First-principles data

* tetragonal K₂W₃O₁₀ (No. 139): r2SCAN formation energy from the elements -2.28 eV atom⁻¹
* Tl2InBr3 (Cmcm): r2SCAN+rVV10 formation energy from the elements -0.87 eV atom⁻¹
* triclinic WOCl₃ (No. 2): r2SCAN+rVV10 formation energy from the elements -1.48 eV atom⁻¹; vs experimental value: WOCl3 (phase not stated): formation enthalpy -694.1 kJ/mol, or -1.439 eV/atom (single crystal)
* tetragonal TmAu₂Ge₂ (No. 139): r2SCAN formation energy from the elements -0.41 eV atom⁻¹
* hexagonal Cs₂GeF₆ (No. 186): PBE formation energy from the elements -2.76 eV atom⁻¹
* Na3InCl6 (Cmcm): r2SCAN+rVV10 formation energy from the elements -1.86 eV atom⁻¹
* monoclinic KNb(AsO₄)₂ (No. 15): r2SCAN+rVV10 formation energy from the elements -1.96 eV atom⁻¹
* CaGa2 (Imma): r2SCAN formation energy from the elements -0.58 eV atom⁻¹; vs experimental value: CaGa2 (P63/mmc): formation enthalpy -116 kJ/mol, or -0.402 eV per atom (give or take 0.05, at 298 K, by liquid-gallium solution calorimetry)
* orthorhombic Lu₃Co₉In₂ (No. 65): r2SCAN formation energy from the elements -0.21 eV atom⁻¹
* orthorhombic RbC₂O₄F (No. 26): r2SCAN formation energy from the elements -1.71 eV atom⁻¹
* hexagonal LaAuAl (No. 189): r2SCAN formation energy from the elements -0.81 eV atom⁻¹
* perovskite TlMnO₃: r2SCAN+U formation energy from the elements -1.43 eV atom⁻¹
* rhombohedral RbNbBr₆ (No. 148): r2SCAN+rVV10 formation energy from the elements -1.28 eV atom⁻¹
* monoclinic K₂(ClO₂)(ClO₄) (No. 11): r2SCAN formation energy from the elements -0.75 eV atom⁻¹; vs experimental value: KClO3 (monoclinic, P21/m): formation enthalpy -93.5 kcal/mol (298 K)
* monoclinic PbSiO₃ (No. 14): PBE formation energy from the elements -2.14 eV atom⁻¹; vs experimental value: PbSiO3 (phase not stated): formation enthalpy -1145.7 kJ/mol (298 K)
* cubic RbNbO₃ (No. 221): r2SCAN formation energy from the elements -2.68 eV atom⁻¹
* orthorhombic BaIr (No. 62): r2SCAN formation energy from the elements -0.29 eV atom⁻¹
* tetragonal KRh₂Sb₂ (No. 139), ISPIN = 1: r2SCAN formation energy from the elements -0.56 eV atom⁻¹
* monoclinic Co₃Fe₉O₁₆ (No. 3): r2SCAN+U formation energy from the elements -1.61 eV atom⁻¹
* cubic KSr₃GeCl₃ (No. 214): HSEsol formation energy from the elements -1.72 eV atom⁻¹
* tetragonal CuAl₂PN₄ (No. 121): r2SCANh formation energy from the elements -1.04 eV atom⁻¹
* CaO2 (Pnma): r2SCAN formation energy from the elements -2.13 eV atom⁻¹; vs experimental value: CaO2 (CaC2 type, I4/mmm): formation enthalpy -157.5 kcal/mol (298 K)
* orthorhombic CsCu₄Sb₂ (No. 65): r2SCAN+rVV10 formation energy from the elements -0.10 eV atom⁻¹
* triclinic NbSeBr (No. 2), ISPIN = 1: r2SCAN formation energy from the elements -1.07 eV atom⁻¹
* tetragonal MnCuAl₂ (No. 123): r2SCAN formation energy from the elements -0.28 eV atom⁻¹
* B-Nb₂O₅ (No. 15), ISPIN = 1: PBE formation energy from the elements -2.65 eV atom⁻¹; vs experimental value: Nb2O5 (α, P2/m): formation enthalpy -1899.5 kJ/mol, or -2.8125 eV/atom (298 K)
* hexagonal BaTi₃GaBi₄ (No. 191), ISPIN = 1: r2SCAN formation energy from the elements -0.39 eV atom⁻¹
* tetragonal LaGdSb (No. 139): r2SCAN formation energy from the elements -1.08 eV atom⁻¹
* tetragonal Cs₂NiF₅ (No. 123): r2SCAN+U formation energy from the elements -2.57 eV atom⁻¹
* triclinic K₅Co₂F₁₂ (No. 1): r2SCAN+U formation energy from the elements -2.60 eV atom⁻¹
* Heusler Ni2MnSb (Fm-3m): PBE formation energy from the elements -0.09 eV atom⁻¹
* orthorhombic MnGeF₈ (No. 44): r2SCAN formation energy from the elements -2.53 eV atom⁻¹